When a N atom occupying an O lattice site (site 3 of 5) in titanium dioxide in C2, #5 (1 in every 16 substituted) is calculated with DFT-PBEsol, the substitution energy is 5.43 eV. When a Cu atom occupying a Hg lattice site (site 1 of 2) in ordered Cd0.2Hg0.8Te in F222, #22 (1 in every 12 substituted) is calculated with DFT-r2SCAN, the lattice constant a is 6.495 angstrom, the cell length b is 6.543 angstrom, the cell length c is 32.51 angstrom, the doped-site bond distance d_avg, averaged over the 4 nearest neighbours is 2.581 angstrom and the relative change in mean atomic volume is -2.592 %. When Zr6CN5 in C2/m is calculated with DFT-PBE, the minimum distance between any two atoms is 2.286 angstrom. When the (100) surface of RuSeTe in Pmn2_1, #31 (slab thickness = 5.9 Å) is calculated with DFT-PBE, the computed electronic band gap is 0.00 eV. When an As atom occupying a Ge lattice site (site 2 of 3) in ordered Ge0.25Si0.75 in R3, #146 (1 in every 6 substituted) is calculated with DFT-PBE (remark: doubtful: it includes the strain energy of another functional's geometry), the substitution energy is 0.49 eV. We ran PW91 on the (110) surface of AlCo2Nb in P4/mmm, #123 (slab thickness = 7.9 Å) (remark: doubtful: it includes the strain energy of another functional's geometry) and found that its surface formation energy is 2.29 J/m^2. When neutral antisite Ag on the Sn sublattice in Ag2BaSe4Sn in I222, #23 (32-atom cell, chemical potentials of the pure elements) is calculated with DFT-r2SCAN (remark: doubtful), the E_form is 2.83 eV. When an atomically thin sheet of Hf2S2Se4Zr in Cm, #8 (2 layers thick) is calculated with DFT (LDA), the EA is 5.35 eV. We ran DFT-PBE on ordered ZnS0.5Te0.5 in R3m, #160 and found that its lattice constant a is 4.111 angstrom, its cell length c is 20.15 angstrom, its density is 4.905 g/cm3, its mean nearest-neighbor separation is 2.438 angstrom and its minimum distance between any two atoms is 2.346 angstrom. We ran DFT-PBEsol on the (11-20) surface of CoNiRu in P3m1, #156 (slab thickness = 6.4 Å) and found that its electron work function is 4.60 eV. When Ag3Cu3Sn2 in Pmm2 is calculated with PBE+D3(BJ), the near-Fermi-level density of states (DOS, window half-width ≈ 0.4 eV) is 0.263 states/eV per atom. We ran DFT-PBEsol on an atomically thin sheet of Janus PtSSe (1 layer thick) and found that its computed minimum direct energy gap is 1.631 eV. When a neutral Pt-on-Ni antisite in PtNiSi2 in Pmc21 (32-atom cell, from the pure elements) is calculated with r2SCAN+rVV10, the E_form is -0.30 eV. We ran DFT-PBEsol on a neutral Sb-on-Al antisite in GaAlPSb in R3m (28-atom cell, from the pure elements) and found that its E_form is 2.00 eV. We ran DFT-PBE on InGaAl4N6 in Cm and found that its cell volume per atom is 11.6 Å³ per atom. When BaNb2O6Pb in P4/mmm, #123 is calculated with SevenNet-0 (machine-learned potential), the cell volume per atom is 14.1 Å³ per atom. We ran DFT (LDA) on an atomically thin sheet of 1T-titanium diselenide (2 layers thick) and found that its cleavage energy is 0.33 J/m^2. When Co3Ge2Nb3Si in P-62m, #189 is calculated with DFT-PBEsol, the lattice constant a is 6.197 angstrom, the cell length c is 3.667 angstrom, the density is 8.560 g/cm3, the mean nearest-neighbor separation is 2.440 angstrom and the average nearest-neighbor distance around Nb (CN = 15) is 2.878 angstrom. We ran DFT (LDA) on an As atom occupying a Se lattice site (site 4 of 7) in ordered TaMoS0.5Se3.5 in P3m1, #156 (x_As = 14.3%) (remark: doubtful) and found that its near-Fermi-level density of states (DOS, window half-width ≈ 0.4 eV) is 0.539 states/eV per atom. When MnCl2 in Ccce is calculated with PBE+D3(BJ), the lattice constant a is 5.329 angstrom, the cell length b is 5.338 angstrom and the cell length c is 10.52 angstrom. When GeHf2O6 in C2, #5 is calculated with DFT-PBEsol, the density is 5.809 g/cm3, the mean nearest-neighbor separation is 1.825 angstrom, the lattice constant a is 9.332 angstrom, the cell length b is 6.133 angstrom, the cell length c is 5.510 angstrom and the conventional-cell β is 107.7 °. We ran PW91 on Mg2AgAu in Fm-3m and found that its cell volume per atom is 18.1 Å³ per atom. We ran DFT-PBE on NaCaLaI6 in P312 and found that its bulk modulus is 16 GPa. When CN2Nb2W in Amm2, #38 is calculated with DFT-PBE, the lattice constant a is 2.868 angstrom, the cell length b is 8.862 angstrom, the cell length c is 5.115 angstrom, the density is 10.47 g/cm3, the mean nearest-neighbor separation is 2.210 angstrom and the minimum distance between any two atoms is 2.187 angstrom. When a La atom occupying a Sr lattice site in cubic perovskite strontium ferrate(IV) (x_La = 25%) is calculated with DFT-PBE (remark: doubtful), the relative change in mean atomic volume is 0.151 %. We ran DFT-HSE06 on an atomically thin sheet of BiSb3Te6 in Pm, #6 (2 layers thick) and found that its E_vac − E_VBM is 4.88 eV. When a sheet of InTe in P-6m2 (1 layer) is calculated with SCAN (remark: doubtful), the me* is 0.15 m₀. As measured, AlSb (F-43m) has a volume of 28.86 Å³/atom (diffraction). We ran DFT-PBE on aluminum antimonide and found that its cell volume per atom is 30.1 Å³ per atom. We ran DFT-PBE on a neutral P vacancy in Pt5InP in P4/mmm (28-atom cell) and found that its average outward displacement of the defect's nearest neighbors is -0.036 angstrom and its largest displacement magnitude among host-lattice atoms is 0.058 angstrom. We ran SevenNet-0 (machine-learned potential) on Mn substituting for V in Nb4VC2N3 in P-6m2 (1 in 4) and found that its substitution energy is 1.21 eV. When the (11-20) surface of lithium aluminum disulfide in R3m, #160 (slab thickness = 9.4 Å) is calculated with DFT-PBEsol, the mean nearest-neighbor separation is 2.228 angstrom, the slab thickness d between the centres of the outermost atoms is 8.479 angstrom and the minimum distance between any two atoms is 2.108 angstrom. When neutral antisite Si on the Ge sublattice (next to 1 Ir, 5 Ni and 2 Si) in Ge2IrNi7Si6 in Pm, #6 (32-atom cell, chemical potentials of the pure elements) is calculated with DFT-PBE, the E_form is -0.50 eV.